[DFT (LDA)] Bi3Sb3SeS2Te6, sheet, -1.6% biaxial strain in its plane (remark: doubtful): electron affinity = 4.09 eV
[PET-OMAD-S (machine-learned potential)] ordered Si₁.₂₅Ge₁.₇₅N₄ [P1, no. 1]: energy of formation = -0.64 eV/atom
[vdW-DF2] TaNb₂WO₈ [P1̄, no. 2]: density of states within about 0.4 eV of the Fermi level = 0.451 states/eV per atom
[vdW-DF2] cubic GeSe: volume = 26.5 Å³/atom; vs expt.: GeSe (Pnma): volume 22.91 Å³/atom (diffraction)
[PET-OMat-S (machine-learned potential)] ordered W₀.₂₅Mo₀.₇₅N [P3m1, no. 156], P3m1 order with 6% unlike pairs: energy relative to the P-6m2 order = -22.32 meV/atom
[RPBE] CuZn₂O₃ [Cm, no. 8]: largest spin moment on one atom = 0.015 μB
[DFT-PBEsol] HgIn₂Te₄ [Aem2, no. 39]: energy of formation = -0.25 eV/atom
[rev-vdW-DF2] YScN₂ [C2/m, no. 12] (remark: doubtful: it includes the strain energy of another functional's geometry): energy relative to the Cm order = -3.248 meV/atom
[DFT-PBEsol] CaPbTi₂O₆ [Imm2, no. 44]: energy of formation = -2.82 eV/atom
[PET-OMAD-S (machine-learned potential)] W₂MoSe₉ [Cmmm, no. 65]: bulk modulus = 61 GPa
[DFT-PBEsol] Ag₃AuCu₂Sn₂ [Amm2, no. 38], -1.5% biaxial strain in the (001) plane: lattice constant a = 4.528 Å, lattice constant b = 5.830 Å, lattice constant c = 10.16 Å, density = 10.96 g/cm³, mean distance to the nearest neighbour = 2.769 Å, shortest distance from Cu to its first shell of neighbours = 2.668 Å
[SevenNet-l3i5 (machine-learned potential)] PdNi₃GeSi₃ [Pm, no. 6]: bulk modulus = 155 GPa